C5H5BrN2 (P21/c): calculated and measured properties

### Volume
| source | value | notes |
|---|---|---|
| r2SCAN+rVV10 | 10.83 Å³/atom | calculated |
| experiment | 11.37 Å³/atom | 173 K, diffraction |
| experiment | 11.45 Å³/atom | diffraction |